Calculated properties

MoSiC2 (space group P63mc, #186) by DFT-PBE => near-Fermi-level density of states (DOS, window half-width ≈ 0.4 eV) 0.515 states/eV per atom
SnSiO4 (space group P21/c) by HSE06@PBE => calculated E_gap 3.98 eV
cubic perovskite BaMoO3 (space group Pm-3m), N substituting for O, 16.7% N by DFT (r2SCAN) => a 4.041 Å, avg. dopant–NN distance (2 neighbors) 1.925 Å, change in cell volume per atom -0.085 %
AlCu (space group P-1, #2), Zn on the Al site (next to 5 Al and 6 Cu), substitution level 1/15 by DFT-PBE (remark: doubtful: it includes the strain energy of another functional's geometry) => substitutional energy 0.12 eV
PdNi (11-20) (space group P-6m2, #187), film thickness 4.1 Å by DFT-PBE => net magnetic moment μ 0.58 μB per atom
Sn3SiS8 (space group C2, #5) by hybrid DFT (HSE06) => calculated E_gap 3.16 eV
HfSi2 (space group C2/c), As substituting for Si (next to 4 Hf and 4 Si), 1 in 20 by DFT (r2SCAN) => near-Fermi-level density of states (DOS, window half-width ≈ 0.4 eV) 0.270 states/eV per atom
RhTaO4 (space group I41md), (110) surface, 7.1 Å film by HSE06@PBE => calculated direct gap Eg,dir 2.103 eV
SrPbSiGeO6 (space group Pmmm, #47) by DFT-PBEsol => cell volume per atom 10.6 Å³ per atom
ScCo2Si2 (space group I4/mmm) by SevenNet-0 (machine-learned potential) => formation energy from the elements -0.83 eV atom⁻¹
InCu3O2 (0001) (space group R-3m, #166), film thickness 13.0 Å by PBE+D3 => conduction band minimum below the vacuum level 3.98 eV
VCrO2Cl2, 2D form by PBE+D2 (remark: doubtful) => work function 5.27 eV
Bi2Te3 (space group R-3m), sheet, 1 layer by PBE+D3(BJ) => mean nearest-neighbour (NN) spacing 3.089 Å, vertical distance between the top and bottom atoms 7.577 Å, a 4.339 Å
Ga2AsBi (space group R3m) by DFT (LDA) => formation energy from the elements -0.07 eV atom⁻¹
Ge4SnSiN8 (space group P1, #1), neutral N vacancy (site 2 of 8), 28-atom simulation cell by DFT-PBE => avg. 1NN radial relaxation around the defect (+ outward, − inward) -0.067 Å, maximum change in position of a host atom 0.184 Å
NbSe2 (space group P63/mmc), sheet, 1 layer by r2SCAN+rVV10 => near-Fermi-level density of states (DOS, window half-width ≈ 0.2 eV) 0.882 states/eV per atom
SnGe (space group P3m1, #156), Mn on the Sn site (site 3 of 4), substitution level 1/16 by DFT (r2SCAN) (remark: doubtful: the moment doesn't fit the electron count, so bands are partly filled on this k-mesh) => M_tot per cell 4.555 μ_B, largest local magnetic moment (spin contribution) 4.030 μ_B
r-boron nitride, 2D form, 4 ML by DFT (LDA) => calculated direct gap Eg,dir 4.082 eV [observed: BN (hexagonal (layered), P63/mmc): smallest direct gap 6.42 eV (film, 300 K, photocurrent excitation spectroscopy)]
Cs2RbSn3I9 (space group P-3m1) by PET-OMAD-S (machine-learned potential) (remark: doubtful: the cell and its end members may not have kept one structure) => ΔH_mix relative to CsSnI3 (Pm-3m) and RbSnI3 (Pm-3m) -0.574 meV per atom
3C-silicon carbide (110), H-terminated 13.9 Å slab by hybrid DFT (HSE06) => calculated direct gap Eg,dir 2.691 eV [observed: bulk SiC (cubic, F-43m): smallest direct gap 6.0 eV (300 K)]
tantalum iridium telluride (TaIrTe4), Nb on the Ta site in a sheet, dopant: Nb, 16.7% by DFT (r2SCAN) => conduction band minimum below the vacuum level 4.55 eV
H2Cd2O2BrCl (11-20) (space group P3m1, #156), film thickness 9.2 Å by DFT-PBEsol => surface energy σ 0.35 J/m2
1T-chromium ditelluride (space group P-3m1, #164), 2D form, 4 ML by DFT (LDA) => work function 5.28 eV
CuNi3Zn4 (space group I4/mmm, #139), Ag on the Ni site (next to 4 Ni and 8 Zn), 16.7% Ag doping, +1.6% biaxial strain in the (001) plane by DFT-PBEsol (remark: doubtful) => unit cell dimension c 6.796 Å
GeSb2SeTe3, neutral antisite Ge on the Te sublattice (next to 3 Ge and 3 Sb) in a sheet, 28-site supercell, all Δμ = 0 relative to the elemental phases by DFT (LDA) (remark: doubtful: it includes the strain energy of another functional's geometry) => E_form 1.31 eV
RbKCu2O4 (010) (space group Amm2, #38), film thickness 4.7 Å by DFT-PBEsol => conduction band minimum below the vacuum level 2.15 eV
CaGa2C2 (110) (space group P2/m, #10), film thickness 10.2 Å by DFT-PBE => surface energy σ -0.12 J/m2
TiMoN2 (space group P-6m2, #187) by DFT (r2SCAN) => a 2.861 Å, unit cell dimension c 5.574 Å
HfZrSeS3O2, As on the O site (next to 1 S) in a sheet, 25% As-doped, at an in-plane biaxial strain of -2% by DFT-PBE (remark: doubtful: the moment doesn't fit the electron count, so bands are partly filled on this k-mesh) => M_tot per cell 0.500 μ_B, largest local magnetic moment (spin contribution) 0.123 μ_B
Ge4Te3Se (space group R3m, #160) by DFT-PBEsol => elastic constant C44 42.84 GPa, highest Gamma-point phonon wavenumber of the calculated cell 155.3 cm⁻¹, ΔH_mix relative to GeTe (R3m) and GeSe (R3m) 13.40 meV per atom, VRH Poisson's ratio 0.210, aggregate compressional wave velocity VP 3.734 km s⁻¹, polycrystalline transverse sound velocity 2.263 km s⁻¹
Al2O3 (space group R-3) by PBE0@PBE => calculated direct gap Eg,dir 8.507 eV [observed: Al2O3 (R-3c): band gap 9.0 eV]
lithium chloride (LiCl) (space group P63mc, #186) by HSE06@PBE => calculated direct gap Eg,dir 7.157 eV [observed: LiCl (Fm-3m): band gap 9.4 eV]